Task: estimate the DFT-LDA result for wurtzite SiGe (space group P6_3mc) (+2.4% axial strain in the [11-20] direction).
Answer: frequency of the lowest Γ-point optical mode (negative values denote imaginary frequencies) 70.52 1/cm

Q: What does PBE+D3(BJ) give for WMoS4 (space group P-6m2) (-1.2% axial strain in the [11-20] direction)?
A: The cell parameter along the c axis is 12.12 Å, the calculated density is 6.564 g cm⁻³, the nearest-neighbor distance averaged over all atoms is 2.397 Å, the shortest bond length from S to its first coordination sphere is 2.393 Å, the maximum distance from S to its first-shell neighbors is 2.410 Å and the average strain perpendicular to the loading direction is 0.205 %.

Task: estimate the r2SCAN meta-GGA result for ZrWN2 (space group P-3m1).
Answer: electronic DOS in a window of about ±0.2 eV centered on the Fermi energy 0.281 states/eV per atom

Task: estimate the WC result for ScVSiGe (space group Pmc2_1).
Answer: electronic DOS in a window of about ±0.2 eV centered on the Fermi energy 0.403 states/eV per atom

Task: estimate the DFT (PBEsol) result for Zn4SeTe3 (space group P3m1) (remark: doubtful).
Answer: static dielectric constant 11

Task: estimate the SCAN result for Pd2Ag7Cu3Sn4 (space group Pm).
Answer: electronic DOS in a window of about ±0.4 eV centered on the Fermi energy 0.295 states/eV per atom

Q: What does PBEsol0 give for InTaCl8 (space group P2)?
A: The theoretical VBM–CBM gap is 4.5 eV.

Q: What does DFT (PBEsol) give for GeSnO3 (space group Pm-3m)?
A: The Poisson's ratio (Hill) is 0.302, the vL (polycrystal) is 6.658 km/s, the transverse sound velocity vt of the polycrystalline aggregate is 3.544 km/s and the Debye temperature (elastic) is 504.1 K.

Q: What does DFT (PBE) give for NaCuClI (space group R3m) (under an applied pressure of 2 GPa)?
A: The frequency of the lowest Γ-point optical mode (negative values denote imaginary frequencies) is 60.16 1/cm and the relative permittivity εr (electronic contribution, averaged over directions) is 4.279.

Q: What does LDA+U give for Cs2NaFeF6 (space group Fm-3m)?
A: The highest spin magnetic moment among all atomic sites is 4.239 μ_B.

Q: What does DFT (PBE) give for CaFCl (space group F-43m)?
A: The volume per atom is 20 Å3/atom.
Experimentally, CaFCl (P4/nmm) has a volume of 17.23 Å³/atom (diffraction).

Task: estimate the r2SCAN meta-GGA result for TlMnVF7 (space group Cmcm).
Answer: highest spin magnetic moment among all atomic sites 4.580 μ_B

Q: What does DFT (PBE) give for a 2D sheet of phosphorus (P) (biaxial in-plane strain ε = +0.8%)?
A: The nearest-neighbor distance averaged over all atoms is 2.229 Å, the thickness t measured between outermost atomic centres is 2.095 Å, the shortest bond length from P to its first coordination sphere is 2.229 Å and the maximum distance from P to its first-shell neighbors is 2.260 Å.

Task: estimate the DFT (PBEsol) result for Ag2InGaSe4 (space group I-4).
Answer: calculated density 5.771 g cm⁻³, nearest-neighbor distance averaged over all atoms 2.494 Å, length of lattice vector a 5.984 Å, cell parameter along the c axis 11.51 Å and Se-site bond length averaged over the 4 nearest neighbours 2.561 Å

Q: What does DFT-LDA give for t-tellurium (under biaxial strain of +1.2% in the (0001) plane)?
A: The elastic strain energy is 0.834 meV/atom and the ⟨σ∥⟩ (tension positive) is 0.524 GPa.

Q: What does DFT (PBEsol) give for indium phosphate (InPO4) (space group P3_121)?
A: The volume per atom is 14 Å3/atom.
Measurements on InPO4 (Cmcm) find a volume of 11.75 Å³/atom (diffraction).

Task: estimate the SevenNet-l3i5 (machine-learned potential) result for Ba2SnTiO6 (space group Pmm2).
Answer: volume per atom 14 Å3/atom

Task: estimate the r2SCAN meta-GGA result for WMo2Al (space group Ama2) (+1.2% uniaxial strain along [001]).
Answer: electronic DOS in a window of about ±0.2 eV centered on the Fermi energy 0.429 states/eV per atom, elastic strain energy 2.022 meV/atom and stress along the uniaxial loading direction (positive for tension) 3.659 GPa

Q: What does SCAN give for Cr2MoO9 (space group P-3m1)?
A: The electronic DOS in a window of about ±0.4 eV centered on the Fermi energy is 0.479 states/eV per atom.

Q: What does DFT (PBEsol) give for TiSi3O8 (space group Immm)?
A: The hole eff. mass (directional harmonic avg.) is 1.430 m_0.

Q: What does DFT (PBEsol) give for NiPdRh4S8 (space group F-43m)?
A: The electronic DOS in a window of about ±0.4 eV centered on the Fermi energy is 0.621 states/eV per atom.

Q: What does rSCAN give for V3Ge (space group P6_3/mmc) (remark: doubtful: it includes the strain energy of another functional's geometry)?
A: The formation energy is -0.3 eV/atom.
Experimentally, V3Ge (cubic, Pm-3n) has a formation enthalpy of -141.2 kJ/mol (298 K).

Q: What does DFT (PBE) give for Pb2BiTaS6 (space group C2/m)?
A: The formation energy is -0.5 eV/atom.

Q: What does PBE+D3(BJ) give for Li2MgBi (space group P4/mmm)?
A: The volume per atom is 20 Å3/atom.